Calculated properties

At the hybrid DFT (HSE06) level, Mn3S2Se (P63mc) shows a highest spin magnetic moment among all atomic sites of 4.553 μB.
According to DFT (r2SCAN), VMgF$_{6}$ (C2/m, monoclinic) (C2/m atomic arrangement with 56% mixed pairs) has a highest spin magnetic moment among all atomic sites of 0.839 μB and an energy measured from that of the C2/m ordering with an unlike-pair fraction of 100% of 80.97 meV atom⁻¹.
According to WC, Hg$_{3}$MnSe$_{4}$ (P$\bar{4}$3m, cubic) (alternating spin-up and spin-down (001) planes) has a highest spin magnetic moment among all atomic sites of 4.271 μB.
At the SCAN level, BaAl2V2O8 (P-3) shows a highest spin magnetic moment among all atomic sites of 0.981 μB.
According to DFT (PBEsol), Fe$_{2}$SrO$_{6}$ (P$\bar{3}$1m, trigonal) (remark: not the ground state) has a highest spin magnetic moment among all atomic sites of 2.266 μB.
At the BLYP level, MgMn3Te4 (P-43m) (remark: not the ground state) shows a highest spin magnetic moment among all atomic sites of 4.291 μB.
According to HISS, Ba2UMnS6 (Fm-3m) has a highest spin magnetic moment among all atomic sites of 4.146 μB.
At the r2SCAN-L level, C$_{4}$H$_{12}$Cl$_{2}$CuN$_{20}$ (P4nc, tetragonal) shows a highest spin magnetic moment among all atomic sites of 0.638 μB.
Experimentally, unstrained Fe2O3 (α, R-3c) has an ordered moment of 4.9 μB (for Fe, 4.2 K). According to DFT (r2SCAN), α-Fe$_{2}$O$_{3}$ (+2.25% [11$\bar{2}$0]/[0001] shear strain) has a highest spin magnetic moment among all atomic sites of 4.182 μB, a strain energy of 1.367 meV atom⁻¹ and a shear stress of 1.829 GPa.
At the hybrid DFT (HSE06) level, Ba3Mn2FeO9 (P3m1) shows a highest spin magnetic moment among all atomic sites of 3.862 μB.
At the HLE17 level, TlOsBr$_{6}$ (R$\bar{3}$m, rhombohedral) shows a highest spin magnetic moment among all atomic sites of 1.961 μB.
According to vdW-DF2, VBr$_{2}$I (Ama2, orthorhombic) (↑↑↓↓) has a highest spin magnetic moment among all atomic sites of 1.846 μB and an energy relative to the ferromagnetically initialized solution of 25.41 meV per V atom.
According to AM05, AgCr$_{2}$Se$_{4}$ (Fd$\bar{3}$m, cubic) (tetrahedral magnetic structure) has a highest spin magnetic moment among all atomic sites of 2.755 μB and a relative energy (ferromagnetic start = 0) of 118.8 meV per Cr atom.
At the hybrid DFT (HSE06) level, V$_{2}$MgP$_{2}$O$_{10}$ (C2/m, monoclinic) (+2% [010] uniaxial strain, lateral dimensions fixed) shows a highest spin magnetic moment among all atomic sites of 1.049 μB, a strain energy of 3.718 meV atom⁻¹ and a uniaxial stress σ (positive in tension) of 5.295 GPa.
According to rSCAN, CuF3 (C2/m) has a highest spin magnetic moment among all atomic sites of 1.171 μB.
According to DFT (PBEsol), TlNiAlF6 (P312) (+3.6% biaxial strain in the (0001) plane) has a highest spin magnetic moment among all atomic sites of 1.656 μB, a strain energy of 12.74 meV atom⁻¹ and an average of the two in-plane principal stresses (tension taken as positive) of 3.747 GPa.
According to DFT (r2SCAN), CoRb$_{2}$F$_{6}$ (Fm$\bar{3}$m, cubic) has a highest spin magnetic moment among all atomic sites of 3.468 μB.
At the DFT (r2SCAN) level, Sr2TiCrO6 (P1) shows a highest spin magnetic moment among all atomic sites of 2.040 μB.
At the DFT (r2SCAN) level, NaMoIn2F6 (P4/mmm) (P4/mmm order with 33% unlike pairs) shows a highest spin magnetic moment among all atomic sites of 2.583 μB and a configurational energy (Fm$\bar{3}$m ordering taken as zero) of 58.95 meV atom⁻¹.
In experiments on GaNdO3 (Pnma), the ordered moment is 1.1 μB (for Nd, roughly, below about 1 K, by neutron diffraction, on a powder). According to LAK, GaNdO$_{3}$ (Pnma, orthorhombic) (biaxially strained by +2% in the (001) plane) has a highest spin magnetic moment among all atomic sites of 2.730 μB.
At the DFT (PBEsol) level, Pb$_{3}$CoMn$_{2}$ (Cmmm, orthorhombic) (remark: doubtful) shows a highest spin magnetic moment among all atomic sites of 2.716 μB.
According to HSE12s, BiOsSr$_{2}$O$_{6}$ (R$\bar{3}$, rhombohedral) has a highest spin magnetic moment among all atomic sites of 2.312 μB.
When BiMnRb (P4/nmm) is measured, the ordered moment is 4.24 μB (for Mn, at 4.2 K, by neutron diffraction, on a powder). According to PBEsol+SOC, BiMnRb (P4/nmm, tetragonal) has a highest spin magnetic moment among all atomic sites of 3.933 μB and a magnitude of the largest atomic orbital magnetic moment of 0.105 μB.
According to DFT (r2SCAN), Na2AuCoO4 (Pm) (+2% biaxial strain in the (100) plane, other dimensions held) has a highest spin magnetic moment among all atomic sites of 1.684 μB.